MnZn3 (space group Cmmm) by PET-OMat-S (machine-learned potential) (remark: not the ground state) → heat of formation 0.01 eV per atom
orthorhombic AlB5N4P2 (space group Amm2), at 4.5 GPa by PBE+D3(BJ) → cell volume per atom 10.4 Å3/atom
Ga2AlAs3 (space group P3m1), +3% biaxial strain in the (0001) plane by PBE0 → calculated energy gap 1.50 eV
tetragonal MgZnO2 (space group P4mm), -1.5% uniaxial strain along [001] by LDA → calculated minimum direct band gap 3.000 eV [measured: MgZnO2 (alloy, P63mc): band gap = 4.5 eV (film)]
tetragonal CuNi7C2 (space group P4/mmm) by AM05 (remark: doubtful: it includes the strain energy of another functional's geometry) → heat of formation 0.26 eV per atom
tetragonal HfNbO4 (space group P-4m2) by AM05 → density of states N(E) averaged over approximately E_F ± 0.2 eV 0.647 states/eV per atom
orthorhombic KLaZr2O6 (space group Amm2) by PBEsol → calculated minimum direct band gap 3.456 eV
monoclinic CrPtO2 (space group C2/m), +1% biaxial strain in the (010) plane by PBEsol → strain energy 3.183 meV per atom, direction-averaged in-plane stress σ_ip (positive for tension) 4.798 GPa
TaWS4, sheet by PBE → work function φ 5.82 eV
monoclinic KLaZrTiO6 (space group P2/m) by PBE → d_min(Zr–first shell) 2.033 Å, maximum first-shell Zr–neighbour separation r_max 2.122 Å
monoclinic Ge3Sn2SiN8 (space group Pm) by PBEsol+D3(BJ) (remark: doubtful) → hole eff. mass (directional harmonic avg.) 4.342 m_e
tetragonal GeSnSTe (space group P4/mmm) by MACE-MPA-0 (machine-learned potential) → heat of formation -0.20 eV per atom
cubic anhydrous calcium sulfate (CaSO4) (space group F-43m), +2% uniaxial strain along [111], other dimensions held by RPBE (remark: doubtful) → hole eff. mass (directional harmonic avg.) 4.178 m_e
monoclinic Sn4SSeTe2 (space group Pm) by GLLB-SC → calculated minimum direct band gap 1.372 eV
AgAl4 (space group P-6m2), +1% biaxial strain in the (11-20) plane by r2SCAN+D4 → density of states N(E) averaged over approximately E_F ± 0.2 eV 0.346 states/eV per atom
trigonal MgCd2HgS4 (space group P3m1) by HSE06@PBE → calculated minimum direct band gap 1.694 eV
trigonal In2PAs (space group P3m1) by LDA → lowest optical-branch frequency at the BZ center (negative for an imaginary mode) 43.67 cm-1
tetragonal barium metatitanate (space group P4mm) by r2SCAN → lowest optical-branch frequency at the BZ center (negative for an imaginary mode) -127.8 cm-1, ⟨ε_∞⟩ 5.455, n_avg (long-wavelength limit, mean over directions) 2.336, Δn (n_e − n_o) -0.154 [measured: electronic permittivity = 5.4, refractive index = 2.4 (average index), size of the birefringence = 0.073 (tetragonal, single crystal, 293 K, average of four crystals, optically negative)]
rhombohedral InAlO3 (space group R-3c) by PBEsol → calculated density 6.331 g/cm^3, nearest-neighbor distance averaged over all atoms 1.943 Å, unit cell dimension a 5.182 Å, unit-cell parameter c 12.84 Å, ⟨d⟩ from the In site to its 12 NNs 2.627 Å
orthorhombic TiPdNi2Si8 (space group Cmmm) by BLYP → calculated energy gap 0.00 eV
NaO (space group Immm), -1.2% biaxial strain in the (010) plane by HSE06@PBE → calculated minimum direct band gap 4.071 eV
h-boron nitride (space group P6_3/mmc), +1.2% biaxial strain in the (0001) plane by LDA → strain energy 8.867 meV per atom, direction-averaged in-plane stress σ_ip (positive for tension) 13.51 GPa
wurtzite aluminum monophosphide by PBEsol → cell volume per atom 20.4 Å3/atom
monoclinic aluminum orthotantalate (AlTaO4) (space group P2/c) by MACE-MPA-0 (machine-learned potential) → heat of formation -3.09 eV per atom
Zn3AlPAs2 (space group P-6m2) by WC → density of states N(E) averaged over approximately E_F ± 0.2 eV 0.340 states/eV per atom
LaRhSn (space group P-62m) by PET-OMat-S (machine-learned potential) → heat of formation -0.89 eV per atom
rhombohedral InGaSSe (space group R3m), -3% uniaxial strain along [11-20] by PBE+D3(BJ) (remark: without LO-TO splitting) → ω_max(Γ) 299 cm-1
monoclinic Hf4Se5Te3 (space group Cm), Cm order with 54% unlike pairs by r2SCAN (remark: doubtful: it includes the strain energy of another functional's geometry) → heat of formation -1.32 eV per atom
monoclinic SrTbMn4O7 (space group Cc) by PBE+U → unit cell dimension a 6.382 Å, unit-cell parameter b 11.19 Å, unit-cell parameter c 10.46 Å, β angle of the conventional unit cell 91.30 deg
wurtzite AlAs (space group P63mc) by mBJ → calculated energy gap 2.38 eV [measured: AlAs (F-43m): band gap = 2.2 eV (0 K)]
tetragonal lead zirconate titanate 50/50 (Pb2ZrTiO6) (space group I4mm) by PBE → calculated density 7.402 g/cm^3, nearest-neighbor distance averaged over all atoms 2.033 Å
monoclinic SiGe5N8 (space group Pm) by r2SCAN → d_min(N–first shell) 1.734 Å, maximum first-shell N–neighbour separation r_max 1.870 Å